When Ba2Mn3As2O2 [I-4m2] (-2% uniaxial strain along [110]) is calculated with DFT-PBE, the total magnetic moment per atom is 0.44 μB/atom. We ran BLYP on Mn2NiGaN [P4/mmm] (remark: doubtful) and found that its average volume per atom is 11.7 Å³ per atom. When SrAl2Si2 [P-3m1] (-1% uniaxial strain along [0001]) is calculated with DFT-PBE, the near-Fermi-level density of states (DOS, window half-width ≈ 0.2 eV) is 0.137 states/eV per atom, the E(ε) − E(0) is 0.713 meV per atom and the σ (uniaxial, tension positive) is -0.928 GPa. We ran DFT-PBEsol on Na5LiF6 [C2/m] and found that its average volume per atom is 11.8 Å³ per atom. We ran DFT-PBE on GeSi5C5Sn [P3m1] (+0.5% biaxial strain in the (0001) plane) and found that its cell parameter a is 3.268 Å, its lattice parameter c is 16.72 Å, its mass density is 4.208 g/cm3, its ⟨dNN⟩ is 1.954 Å, its shortest Ge nearest-neighbour distance is 2.304 Å and its distance from Ge to its farthest first-shell neighbor is 2.416 Å. When MgZn4O5 [Cm] (-1% biaxial strain in the (100) plane) is calculated with DFT-PBE, the electron effective mass m* is 0.19 m₀. When a sheet of BiSbSe3 is calculated with DFT-PBE, the valence band maximum below the vacuum level is 5.64 eV. We ran PET-OMAD-S (machine-learned potential) on In4Ga3Sb7 [R3m] (R3m order with 43% unlike pairs) and found that its average volume per atom is 32.0 Å³ per atom. We ran DFT-PBE on KScHf2O6 [Amm2] (at 15 GPa) and found that its average volume per atom is 12.8 Å³ per atom. When Ge2SSe [R-3m] (at 4 GPa) is calculated with DFT-HSE06 (remark: doubtful: the step to a band edge, which was taken from another method's bands, may not hold here), the calculated bandgap is 0.00 eV. Measurements on Ge2SSe (alloy, Pnma) at ambient pressure find a band gap of 1.28 eV (optical absorption). When WMo7N8 [P-6m2] (-3% uniaxial strain along [1-100], other dimensions held) is calculated with MACE-MPA-0 (machine-learned potential), the E(ε) − E(0) is 20.71 meV per atom and the σ (uniaxial, tension positive) is -23.12 GPa. When MoSiC2 [P3m1] (+0.8% biaxial strain in the (10-10) plane) is calculated with PET-OMat-S (machine-learned potential), the average volume per atom is 11.7 Å³ per atom. When Zn2SnGeO6 [R3] (-2.4% biaxial strain in the (0001) plane) is calculated with DFT (LDA), the cell parameter a is 4.979 Å, the lattice parameter c is 13.94 Å, the mass density is 6.960 g/cm3, the ⟨dNN⟩ is 1.915 Å, the shortest Ge nearest-neighbour distance is 1.858 Å and the distance from Ge to its farthest first-shell neighbor is 1.937 Å. When delafossite LaCuO2 [R-3m] is calculated with PBE+D3(BJ), the calculated min. direct gap is 2.661 eV. When W2MoGe3Si3 [I4mm] is calculated with MS2 (remark: doubtful: it includes the strain energy of another functional's geometry), the formation energy from the elements is -0.18 eV atom⁻¹. We ran PBE+D3(BJ) on Hf4SSe6Te [Pm] (+2.4% biaxial strain in the (001) plane, other dimensions held) and found that its E(ε) − E(0) is 10.55 meV per atom and its average of the two in-plane principal stresses (tension taken as positive) is 2.747 GPa. We ran DFT-r2SCAN on SrNi3Cr4O12 [Im-3] and found that its largest atomic spin magnetic moment is 2.250 Bohr magnetons. When PtPdNiSi6 [Imm2] is calculated with optB88-vdW, the formation energy from the elements is -0.19 eV atom⁻¹. When TaMo2CrN4 [P3m1] (at 6 GPa) is calculated with DFT-PBEsol (remark: doubtful), the average volume per atom is 9.5 Å³ per atom. When tetragonal lanthanum dicarbide [I4/mmm] (+1.6% uniaxial strain along [001], other dimensions held) is calculated with DFT-r2SCAN, the min. optical phonon freq. at Γ (imag. as negative) is 285.4 cm^-1. We ran PET-OMat-S (machine-learned potential) on Ru5Ni3 [Pmm2] (remark: without LO-TO splitting) and found that its highest Γ-point phonon frequency is 262 cm^-1. We ran DFT-PBE on HfTa4C5 [C2/m] and found that its calculated bandgap is 0.00 eV. We ran rev-vdW-DF2 on CrVS4 [P-6m2] (+1.5% biaxial strain in the (0001) plane) and found that its calculated bandgap is 0.00 eV. We ran DFT-PBE on Au2In [Amm2] (remark: doubtful) and found that its ⟨dNN⟩ is 2.876 Å, its cell parameter a is 4.389 Å and its lattice parameter c is 16.32 Å.